DFT results

* Y<sub>2</sub>RuAgC (P4/mmm), Cd<sub>Ag</sub>, 1 in 6: r2SCAN lattice parameter a 4.992 Å, lattice parameter c 3.881 Å, average distance from the dopant site to its 22 nearest neighbors 3.620 Å, atomic volume change ΔΩ/Ω<sub>0</sub> 0.338 %
* Sc2GaAl2N5 (R-3m): r2SCAN lattice parameter a 3.031 Å, lattice parameter c 36.72 Å
* BaZrAs<sub>2</sub>O<sub>8</sub> (C2/m): HSE06 lattice parameter a 8.758 Å, b-axis lattice constant 5.580 Å, lattice parameter c 8.007 Å
* Cd<sub>5</sub>S<sub>2</sub>Te<sub>3</sub> (Imm2): r2SCAN lattice parameter a 4.443 Å, b-axis lattice constant 22.35 Å, lattice parameter c 6.224 Å
* tetragonal Ru<sub>2</sub>Ge<sub>3</sub>, Ti<sub>Ru</sub> (site 1 of 3), 1 in 16: r2SCAN lattice parameter a 5.769 Å, lattice parameter c 9.254 Å, average distance from the dopant site to its 6 nearest neighbors 2.576 Å, atomic volume change ΔΩ/Ω<sub>0</sub> 0.894 %
* Hf3TiS7Se (Cm), Lu substituting for Hf (next to 4 S and 2 Se), 1 in 9: r2SCAN+D3(BJ) lattice parameter a 13.26 Å, b-axis lattice constant 3.601 Å, lattice parameter c 12.51 Å, average distance from the dopant site to its 6 nearest neighbors 2.657 Å, atomic volume change ΔΩ/Ω<sub>0</sub> -0.180 %
* La3Ga4Cl (I4/mcm): r2SCAN lattice parameter a 8.195 Å, lattice parameter c 11.43 Å; vs measured: a = 8.195, c = 11.363 Å (293 K, diffraction)
* Sc<sub>3</sub>HfPd<sub>4</sub> (R-3m): r2SCAN lattice parameter a 4.665 Å, lattice parameter c 22.98 Å, density 8.500 g/cc, ⟨d<sub>NN</sub>⟩ 2.802 Å, minimum distance between any two atoms 2.754 Å